Computed values

r2SCAN+rVV10 run on Ag2MgGeTe4 (I-42m) finished: volume per atom = 31.5 Å³/atom
r2SCAN+rVV10 run on Sc6GaTe3S2 (C2/m) finished: volume per atom = 21.8 Å³/atom
r2SCAN+rVV10 run on Y3Ga5 (Pnma) finished: volume per atom = 20.8 Å³/atom
DFT (r2SCAN) run on BaMg6Ga2 (P4/mmm) finished: volume per atom = 24.4 Å³/atom
DFT (r2SCAN) run on Dy3Pd3Pb3H (P-62c), no spin finished: volume per atom = 20.4 Å³/atom
DFT (r2SCAN) run on TmSc(BO3)2 (R-3) finished: volume per atom = 10.6 Å³/atom
DFT (r2SCAN) run on PdPt7 (Fm-3m) finished: volume per atom = 15.2 Å³/atom
DFT (r2SCAN) run on NaNbS2 (P63/mmc) finished: volume per atom = 17.9 Å³/atom [experimental value: volume 17.81 Å³/atom (diffraction)]
DFT-PBEsol run on Sc2Zr5O13 (R3) finished: volume per atom = 11.3 Å³/atom
DFT (r2SCAN) run on ErCoSn (Pnma) finished: volume per atom = 20.4 Å³/atom [experimental value: volume 19.81 Å³/atom (diffraction)]
DFT (r2SCAN) run on NaSr2Si3O8(OH) (P-1) finished: volume per atom = 13.2 Å³/atom
DFT (r2SCAN) run on TaRu2 (P-3m1) finished: volume per atom = 15.0 Å³/atom